Computed values

## TaPd2 in Immm, -1.5% biaxial strain in the (100) plane
GGA-PBEsol results
remark: without LO-TO splitting
highest-frequency Γ mode without LO–TO splitting: 221 cm-1

## magnesium metasilicate post-perovskite, uniaxial ε_[010] = +2%, ε<sub>⊥</sub> = 0
HSE06 results
computed lowest direct bandgap: 6.749 eV
expt.: unstrained MgSiO3 (enstatite, Pbca): band gap 8.8 eV (300 K, normal-incidence specular reflectance)

## Ga<sub>2</sub>AlPSb<sub>2</sub> in P3m1
HSE06 results
computed lowest direct bandgap: 0.781 eV

## L10 PtCd
HSE06 results
density of states N(E) averaged over approximately E<sub>F</sub> ± 0.2 eV: 0.213 states/eV per atom
average electron speed at the Fermi level: 12.11 10⁵ m/s

## Mg2Sb2S4BrCl in Cm
r²SCAN+D4 results
frequency of the lowest Γ-point optical mode (negative values denote imaginary frequencies): 46.37 cm-1
mean electronic dielectric constant ε<sub>∞</sub>: 6.221
directionally averaged long-wavelength refractive index: 2.494

## RbAu3Si in R3m, +1.5% biaxial strain in the (11-20) plane
PET-OMat-S (machine-learned potential) results
remark: without LO-TO splitting
highest-frequency Γ mode without LO–TO splitting: 264 cm-1

## MgIn<sub>2</sub>S<sub>2</sub>Te<sub>2</sub> in C2
r²SCAN results
mean electronic dielectric constant ε<sub>∞</sub>: 6.180
directionally averaged long-wavelength refractive index: 2.486

## PtPdNi<sub>2</sub>Si<sub>2</sub> in P4mm, uniaxial [001] strain of -0.8%
r²SCAN results
electrical resistivity at 300 K: 10.6 micro-ohm cm

## Ta<sub>2</sub>V<sub>3</sub> in Fmmm
AM05 results
remark: doubtful: it includes the strain energy of another functional's geometry
enthalpy of formation: 0.06 eV atom⁻¹

## VIrCo in P6<sub>3</sub>/mmc, biaxial ε<sub>∥</sub> = +0.75%, (0001) plane
MACE-MPA-0 (machine-learned potential) results
strain energy: 2.313 meV/atom
⟨σ<sub>∥</sub>⟩ (tension positive): 3.878 GPa

## Ca2SeTe in P4/mmm
N12 results
computed band gap E<sub>g</sub>: 1.55 eV

## BaSr<sub>2</sub>As<sub>2</sub> in P-3m1
LDA results
c<sub>44</sub>: 28.71 GPa
maximum phonon frequency at Γ (simulation cell): 160.7 cm-1
Voigt-Reuss-Hill Poisson ratio ν<sub>VRH</sub>: 0.302
polycrystalline longitudinal elastic wave velocity v<sub>l</sub>: 3.112 km/s
transverse wave speed c<sub>T</sub> in a polycrystalline solid: 1.657 km/s
Debye temperature derived from elastic moduli: 171.0 K

## TiNbCN in I-4m2
r²SCAN results
cell volume per atom: 10.4 Å³ per atom

## delafossite CuGaO2 in R-3m, at 10 GPa
MVS results
computed band gap E<sub>g</sub>: 1.76 eV
expt.: CuGaO2 (R-3m) at ambient pressure: band gap 2.55 eV (powder, optical absorption)

## L12 Pt3Sn in Pm-3m, -1% biaxial strain in the (001) plane
HSE06 results
cell volume per atom: 16.0 Å³ per atom
expt.: unstrained Pt3Sn (Pm-3m): volume 16.00 Å³/atom (diffraction)

## Zr<sub>2</sub>N in I4<sub>1</sub>/amd, biaxial ε<sub>∥</sub> = +3%, (001) plane
WC results
density of states N(E) averaged over approximately E<sub>F</sub> ± 0.2 eV: 0.511 states/eV per atom

## In<sub>2</sub>GaAs<sub>2</sub>Sb in P3m1, uniaxial [0001] strain of +0.8%
HSE12 results
computed band gap E<sub>g</sub>: 0.00 eV

## MgLuNS in P4/mmm
GGA-PBEsol results
enthalpy of formation: -1.44 eV atom⁻¹

## VCrO<sub>2</sub> in R-3m
AM05 results
remark: not the ground state
magnetization M: 0.80 μB per atom

## MgZn<sub>2</sub>O<sub>3</sub> in I-4m2, at 2 gigapascals
r²SCAN results
cell volume per atom: 11.7 Å³ per atom

## CdSc<sub>2</sub>InN in P4/mmm
r²SCAN results
electrical resistivity at 300 K: 31.9 micro-ohm cm

## Ti<sub>3</sub>Ni<sub>2</sub>Ag<sub>3</sub> in P-62m
r²SCAN+rVV10 results
density of states N(E) averaged over approximately E<sub>F</sub> ± 0.2 eV: 0.748 states/eV per atom

## Ag<sub>2</sub>TiSe<sub>3</sub> in Imm2
GGA-PBEsol results
bulk modulus K: 59 GPa

## LaY<sub>5</sub>Cl<sub>6</sub> in Cm
rVV10 results
average bond length from Y to its 3 closest atoms: 2.786 Å
average bond length from La to its 3 closest atoms: 2.946 Å